First-principles data

We ran r²SCAN+rVV10 on the (001) surface of TaGeAs (P4/nmm) and found that its vacuum work function is 5.29 eV.
When ordered InSb0.5As0.5 (P-4m2) is calculated with r2SCAN meta-GGA, the bulk modulus B is 50 GPa.
When As2TeSe2 (P21/c) is calculated with r²SCAN+rVV10, the V/N is 27.6 Å³ per atom.
We ran r2SCAN meta-GGA on Cs2AgNbS4 (Fddd) and found that its V/N is 33.2 Å³ per atom. Experimentally, it has a volume of 32.21 Å³/atom (diffraction).
We ran r2SCAN meta-GGA on HfF4 (I4/mmm) (non-spin-polarized) and found that its theoretical density is 6.42 g/cm³ and its atomization energy per atom is 5.93 eV/atom. Experimentally, HfF4 (C2/c) has a cohesive energy of 5.97 eV per atom (heats of formation). Experimentally, HfF4 (monoclinic, C2/c) has a density of 7.1 g/cm³ (298 K).
We ran r2SCAN meta-GGA on RhPt4 (I4/m) and found that its calculated electronic band gap is 0.00 eV.
We ran r2SCAN meta-GGA on hexagonal close-packed Os and found that its shear elastic modulus is 280 GPa and its E is 691 GPa. Experiment gives it a shear modulus of 275.2 GPa (single crystal, Hill average of measured single-crystal constants) and a Young's modulus of 675.2 GPa (single crystal, Hill average of measured single-crystal constants).
We ran HSE06 hybrid DFT on InAl31N32 (P-43m) and found that its bandgap calculated with spin–orbit coupling (SOC) is 4.49 eV.
When the (124) surface plane of ordered InAs0.25P0.75 (Amm2) is calculated with r²SCAN+rVV10, the surface energy σ is 0.80 J/m^2.
We ran r2SCAN meta-GGA on Al31Bi (Pm-3m) and found that its net magnetic moment μ is 0.00 μB/atom.
When Ag2In2TeSe3 (C2) is calculated with r2SCAN meta-GGA, the bulk modulus B is 48 GPa.
We ran r2SCAN meta-GGA on Zr6ON2 (Pnnm) and found that its theoretical density is 6.81 g/cm³, its atomization energy per atom is 6.75 eV/atom and its Fermi-level density of states is 0.319 per eV per atom.
When CaCu6Ge2 (P4/mmm) (compare: mixture) is calculated with DFT-LDA, the volume V calculated within the local density approximation (LDA) is 13.94 Å³ per atom and the E_form calculated within the LDA is -0.193 eV/atom.
We ran r²SCAN+U on CrVW2O8 (Cmmm) and found that its net magnetic moment μ is 0.58 μB/atom.
We ran HSE06 hybrid DFT on olivine-type NaLuGeO4 and found that its calculated electronic band gap is 5.50 eV.
We ran r2SCAN meta-GGA on Sr2Rh2Cu (Immm) and found that its bulk modulus B is 70 GPa.
We ran r²SCAN+U on Ca3Fe2Zr2SiO12 (I41/acd) and found that its V/N is 12.6 Å³ per atom.
We ran r²SCAN+rVV10 on the (100) surface plane of Nb25S48 (Cm) and found that its surface energy σ is 0.32 J/m^2.
We ran r²SCANh on KTl3Se2 (C2/m) and found that its net magnetic moment μ is 0.00 μB/atom.
When the (100) surface of TaFeSi2 (Immm) is calculated with r2SCAN meta-GGA, the vacuum work function is 4.25 eV.
When Sr2AlO3Br (P4/nmm) is calculated with r2SCAN meta-GGA, the V/N is 16.4 Å³ per atom.
We ran r2SCAN meta-GGA on CaPt4Si2 (P42/mnm) and found that its V/N is 16.4 Å³ per atom.
When the (001) surface plane of Pd2CuH2 (I4/mmm) is calculated with r2SCAN meta-GGA, the r2SCAN molecular adsorption energy of H2 is -0.08 eV.
When interstitial Mg in Sr2Al6O11 (Pnnm) is calculated with the study of a defect (r²SCAN, against HSE06's band edges), the defect formation energy for a midgap Fermi level, minimized over the allowed atomic chemical potentials is -0.01 eV and the interstitial E_f at EF = Eg/2 (elemental chemical potential) is -0.48 eV.
We ran r2SCAN meta-GGA on Hf2SiAs3 (P-4m2) and found that its net magnetic moment μ is 0.00 μB/atom.
When Bi2SeS2 (Pnma) (non-spin-polarized) is calculated with r2SCAN meta-GGA, the formation energy from the elements is -0.42 eV/atom.
We ran HSE06 hybrid DFT on SbAs3Te6 (Cm) and found that its calculated direct band gap is 0.74 eV.
We ran r²SCAN+rVV10 on MgScAlO4 (P21/m) and found that its shear elastic modulus is 80 GPa and its E is 208 GPa.
We ran r2SCAN meta-GGA on Sc4FeAl3 (P4/mmm) and found that its root-mean-square band velocity at EF is 3.79 10⁵ m/s, its plasma frequency along the a axis is 3.57 eV, its plasma frequency for light polarized along b is 3.57 eV and its plasma frequency along the c axis is 2.70 eV.
When arsenic on the selenium site in Cd3BeSe4 (P-43m) is calculated with the study of a defect (r²SCAN+rVV10, against HSE06's band edges, with one trapped carrier's self-interaction removed), the defect formation energy for a midgap Fermi level, minimized over the allowed atomic chemical potentials is 0.87 eV.
We ran r2SCAN meta-GGA on the (121) surface plane of ordered Zr0.5Ti0.5Si (Pmn21) and found that its surface energy σ is 1.81 J/m^2.
When the (211) surface plane of MgCu2-type SrAl2 (Fd-3m) is calculated with r2SCAN meta-GGA, the vacuum work function is 3.26 eV.